DFT results

## tetragonal Ni2CuGa (P4/mmm), strained +4.5% in shear between [110] and [001]
PET-OMat-S (machine-learned potential) results
lowest q = 0 optical phonon frequency ν_opt (minus sign if imaginary): 148.8 cm^-1

## hexagonal dimanganese nitride (P6_3/mmc), at p = 4 GPa
GGA-PBEsol results
remark: without LO-TO splitting
top zone-centre optical mode: 621 cm^-1

## tetragonal Mo2Ru3Al (P4/mmm)
HSE06 results
C33: 384.3 GPa
C44: 172.8 GPa
Poisson's ratio νH in the Hill approximation: 0.301
longitudinal sound velocity vl (polycrystalline): 6.635 km/s
polycrystalline transverse sound velocity: 3.540 km/s
ΘD (elastic): 489.3 K

## SrMoO4 (C2/c)
r2SCAN+D3(BJ)-ATM results
remark: without LO-TO splitting
top zone-centre optical mode: 887 cm^-1
experiment: SrMoO4 (I41/a): highest zone-centre phonon 886 cm⁻¹ (powder, FT-Raman)

## hexagonal SrHSBr (P6_3mc)
MN15 results
calculated smallest direct gap: 6.077 eV

## monoclinic La2Pt2IBr (C2/m)
PET-OMat-S+D3(BJ) (machine-learned potential) results
bulk elastic modulus: 31 GPa

## tetragonal ordered In0.6Ga0.4Sb (I-4m2)
r²SCAN results
mean atomic volume: 33 Å3/atom

## tetragonal LaGe2NbO8 (I-4)
r²SCAN results
mean atomic volume: 11 Å3/atom

## YAuF6 (R-3)
rev-vdW-DF2+U+SOC results
density of states N(E) averaged over approximately EF ± 0.2 eV: 0.955 states/eV per atom

## tetragonal BSi2As (I-42d)
MS2 results
CBM effective mass: 0.29 m0

## tetragonal Ag2AlBSe4 (I-4)
mBEEF results
direction-averaged hole mass mh (harmonic mean): 0.846 m0

## tetragonal LaAg2Al2 (I4/mmm)
HSE06 results
remark: without LO-TO splitting
top zone-centre optical mode: 339 cm^-1